r2SCAN predicts that Sn2GeSiO8 (C2) (remark: doubtful) has a hole effective mass m_h* harmonically averaged over directions of 5.907 m_0. HSEsol gives a neutral Ni-on-Co antisite (site 1 of 2) in Co3Ni4Cu (P2/m) (32-atom cell) a mean density of states in a window of roughly ±0.4 eV centred on E_F of 0.271 states/eV per atom, a spin polarization around the Fermi energy of -25.23 %, a total magnetic moment per cell of 34.5 Bohr magnetons and a maximum site-projected spin moment of 2.192 Bohr magnetons. HSE06 predicts that the (110) facet of RhAuGa3 (C2/m) (8.7 Å thick film) has a work function Φ of 4.56 eV. PBEsol predicts that the (100) facet of Hg3SSe2 (Cmc21) (12.8 Å thick film) has a γ_surf of 0.17 J m⁻². r2SCAN+D3(BJ) predicts that Ti substituting for Ga in GaS (R-3m) (12.5% Ti) has a total magnetic moment per cell of 1 Bohr magnetons and a maximum site-projected spin moment of 0.733 Bohr magnetons. r2SCAN50 predicts that a neutral Zr antisite on the I site (ZrI) (site 2 of 2) in ZrRuI6 (P31m) (cell size N_atoms = 24) has a computed largest spacing between adjacent energy levels near the Fermi level of 3.864 eV, a computed electronic gap between occupied and empty levels of 3.864 eV, a total magnetic moment per cell of 1 Bohr magnetons and a maximum site-projected spin moment of 0.933 Bohr magnetons. PET-MAD-S 1.6 (machine-learned potential) predicts that a neutral Y antisite on the Au site (YAu) in Y4AuAg3 (P4/mmm) (supercell size: 32 atoms, reference: pure elements) has a formation enthalpy of 2.97 eV. Measurements on LiAlSe2 (Pna21) find a band gap of 3.6 eV (powder, optical band gap). PBEsol gives LiAlSe2 (P-4m2) a computed band-gap energy of 2.18 eV. PBEsol predicts that B4As3P (P-43m) has a Vickers hardness H_V from an empirical formula of 20.45 GPa, a longitudinal wave velocity of the polycrystalline aggregate of 8.319 km s⁻¹, a transverse wave speed c_T in a polycrystalline solid of 5.342 km s⁻¹ and a Debye characteristic temperature from elastic data of 741.3 K. HISS predicts that Pd3In2As (Cmc21) has a mean density of states in a window of roughly ±0.4 eV centred on E_F of 0.345 states/eV per atom. SCAN+rVV10 gives BaAuAl6 (P4/mmm) a mean density of states in a window of roughly ±0.4 eV centred on E_F of 0.248 states/eV per atom. r2SCAN gives ZrHf2Se (Cmcm) a mass density of 10.81 g/cm3, an average nearest-neighbor distance ⟨d_NN⟩ of 2.766 Å, an a of 3.644 Å, a b of 10.26 Å, a c lattice constant of 8.663 Å and an average nearest-neighbor distance around Se (CN = 9) of 2.817 Å. rev-vdW-DF2 gives Ge2SeTe (P21/m) an a of 4.267 Å, a b of 4.085 Å, a c lattice constant of 11.81 Å, a mass density of 5.708 g/cm3, an average nearest-neighbor distance ⟨d_NN⟩ of 2.689 Å and an angle between the a and c axes of the conventional cell of 96.04 °. r2SCAN+SOC gives a neutral Pd antisite on the Pt site (PdPt) in RhPtPdSn (Pmmm) (supercell size: 32 atoms, reference: pure elements) (remark: doubtful: it includes the strain energy of another functional's geometry) a formation enthalpy of -0.01 eV. r2SCAN predicts that In on the Cd site (InCd) in MgCdZn2S4 (P3m1) (1/4 substitution) has a substitutional energy of 1.31 eV. HSE06 gives Cs2KRhCl6 (Fm-3m) a computed band-gap energy of 3.45 eV.